Computed values

Li4Mg3O5 (R-3m)
functional: r²SCAN
bulk modulus: 124 GPa

ZrGeO4 (I41/amd)
functional: HSE06
computed band gap: 6.3 eV

Ti5CN3 (R-3m)
functional: r²SCAN
G-modulus: 131 GPa
elastic modulus (E): 336 GPa

Co2GeAs3 (P21)
functional: r²SCAN
G-modulus: 102 GPa
elastic modulus (E): 244 GPa

Sc2AuGa (Fm-3m)
functional: r²SCAN
magnetic moment per atom: 0.0 μ_B/atom

Mg3Pt (P63/mmc), (0001) slab
functional: r²SCAN
specific surface energy: 0.9 J m⁻²

LaRu3RhAs12 (R-3)
functional: r²SCAN
magnetic moment per atom: 0.0 μ_B/atom

PS (P21/c)
functional: r²SCAN+rVV10
calculated density: 2.18 g/cm^3
energy relative to competing phases: -6 meV atom⁻¹
cohesive energy: 3.49 eV per atom
expt.: PS (α, C2/c): density = 2.22 g/cm³ (290 K, monoclinic)

ZnTa27WSi8N40 (R3m)
functional: r²SCAN
remark: with most of the surface rearranged
Wulff shape flatness: 16.55
Wulff area fraction of the main facet family: 90 %
Wadell sphericity of the Wulff polyhedron: 0.33

BaPd3O4 (Pm-3n)
functional: r²SCAN
enthalpy of formation: -1.2 eV per atom

Hf6Pb3C4 (P-6m2)
functional: r²SCAN
enthalpy of formation: -0.8 eV per atom

CuNbSe2 (P63mc)
functional: HSE06
computed band gap: 0.3 eV

GeTa4S8 (P63/mmc)
functional: r²SCAN+rVV10
calculated density: 6.80 g/cm^3
energy relative to competing phases: -2 meV atom⁻¹
cohesive energy: 5.89 eV per atom
total DOS at the Fermi energy: 0.31 per eV per atom

WSi2O6 (C2/c), start: HSE06
functional: spin-polarised G0W0@HSE06
height of the lowest empty d state above the conduction band bottom from one-shot GW on top of HSE06: 0.00 eV

AuTi2(PO4)3 (R-3c)
functional: HSE06
cell volume per atom: 13 Å^3/atom

CuAl2PN4 (I-42m), (102) slab
functional: r²SCAN+rVV10
specific surface energy: 2.7 J m⁻²

Sc3MgCu4 (Im-3m)
functional: r²SCAN
G-modulus: 41 GPa
elastic modulus (E): 108 GPa

SrB2O4 (Pbcn)
functional: r²SCAN+rVV10
enthalpy of formation: -3.0 eV per atom

LiGdHg10Se4S8 (P1)
functional: r²SCAN+rVV10
cell volume per atom: 25 Å^3/atom

La2HgO2Te2 (P42/nmc), (001) slab
functional: r²SCAN
remark: may be polar
specific surface energy: 1.0 J m⁻²

Tl2HgCdInTa3O14 (C2/m), (100) surface
functional: band alignment in G0W0 (on r²SCAN's bands)
remark: about 0.5 eV more on a face of like energy; the crystal distorts in a learned potential
IP (G0W0): 8.27 eV
E_vac − E_CBM (G0W0, most stable face): 6.42 eV

W2Re2AlSi7 (Imm2)
functional: r²SCAN
magnetic moment per atom: 0.0 μ_B/atom

Ca2As2O7 (P-1)
functional: r²SCAN
hole polaron level depth (ε_pol − E_VBM): 2.48 eV
STH binding energy: 1.04 eV
O-centered hole polaron level depth: 2.48 eV

Pd6InBi11 (Pmm2)
functional: r²SCAN
G-modulus: 20 GPa
elastic modulus (E): 55 GPa

Cs8K4La4H3F21 (P-1), (111) slab
functional: r²SCAN
specific surface energy: 0.2 J m⁻²

Ca5Cu2Ga2As4S2 (R3m)
functional: r²SCAN+rVV10
lowest antisite pair formation energy: 1.28 eV

Si5O2N2 (P21)
functional: r²SCAN
magnetic moment per atom: 0.0 μ_B/atom

tetragonal SrMoO4
functional: r²SCAN
bulk modulus: 73 GPa
expt.: bulk modulus = 73 GPa (from elastic constants compiled in Landolt-Börnstein)

CaInGaO4 (Pnma)
functional: r²SCAN
calculated density: 5.18 g/cm^3
cohesive energy: 5.01 eV per atom

K3B9C19N4 (R3m)
functional: r²SCAN
magnetic moment per atom: 0.0 μ_B/atom

Bi2Mg8O11 (Aem2)
functional: r²SCAN+U
G-modulus: 70 GPa
elastic modulus (E): 172 GPa

Ca3La2Co6 (R-3m)
functional: r²SCAN+rVV10
cell volume per atom: 24 Å^3/atom